According to r2SCAN, a (105)-oriented surface of Rh₅FeMg₄ (P4/mmm) has an E_surf of 1.80 J/m2.

At the r²SCAN+U level, VNa₂O₂F (C2/m) shows a bulk modulus B0 of 103 GPa.

At the r2SCAN level, Cr₂O₅ (C2/c) shows a theoretical E_gap of 0.00 eV.

At the r²SCAN+rVV10 level, Ga₂HgSi₆Se₂ (P-3m1) shows a theoretical E_gap of 0.98 eV.

According to r2SCAN, V₂Ba₃Se₈ (I-43d) has an E_f of -1.52 eV atom⁻¹.

According to r²SCAN, for the best-conducting or the mean polarisation, Ti₅Ge₃ (P6₃/mcm) (remark: above a zero of ε1 at 0.97 eV that is too damped to count) has a lowest plasmon resonance energy (max-conductivity or avg. polarization) of 18.46 eV.

At the r²SCAN+U level, Ni₃Ag₄O₈ (C2/m) shows a bulk modulus B0 of 130 GPa.

According to r2SCAN, Hf₂MgYN₄ (Imma) has a mass density of 9.01 g/cm³, a decomposition energy ΔEd (compound minus competing phases) of 37 meV atom⁻¹ and a density of states at the Fermi level of 0.15 per eV per atom.

According to r2SCAN, Te₈Se (C2) has a volume of 35.7 Å³/atom.

At the r2SCAN level, V₃B₂ (P4/mbm) shows a volume of 9.8 Å³/atom. In experiments on it, the volume is 10.02 Å³/atom (diffraction).

According to PBEsol, Al₄Ga₂RhSr (P4/mmm) has an E_f of -0.55 eV atom⁻¹.

According to rev-vdW-DF2, CO2 (R-3m) has a magnetization M of 0.00 μB/atom.

At the Boltzmann equation in r²SCAN, with O's mass set to 4 level, vaterite LuBO₃ (C2/c) (temperature: 300, mass of: O, mass: 4.0) shows an off-diagonal share of the phonon thermal conductivity at 300 K from r2SCAN Boltzmann transport with one atomic species assigned a different mass of 4.81 %, a 4-phonon to total scattering rate ratio τ_4ph⁻¹/τ_tot⁻¹ for heat-carrying modes with one element's mass rescaled (phonon BTE, r2SCAN, 300 K) of 10.5 %, a mean free path above which phonons carry half of the heat at 300 K (Boltzmann transport equation, r²SCAN, altered mass for one element) of 115.2 nm, a κL along a at 300 K (BTE, r2SCAN, one element's mass modified) of 7.20 W/(m K), a κL along b at 300 K (r2SCAN, phonon BTE, modified mass for one element) of 6.26 W/(m K) and a phonon thermal conductivity in the c direction at 300 K from the BTE with r2SCAN force constants and one element assigned a different mass of 8.03 W/(m K).

According to HSEsol, ScBiO₃ (R3c) has a theoretical min. direct gap of 4.36 eV, a mass density of 7.47 g/cm³ and a decomposition energy ΔEd (compound minus competing phases) of 29 meV atom⁻¹.

At the r²SCAN+rVV10 level, NaK₂SbSeS₃ (Cmc2₁) shows a lowest zone-center optical phonon frequency of -17 1/cm and a frequency of the highest optical mode at the Γ point (LO–TO splitting included) of 384 1/cm.

According to r2SCAN, YZnO2F (R3m) has a bulk modulus B0 of 139 GPa.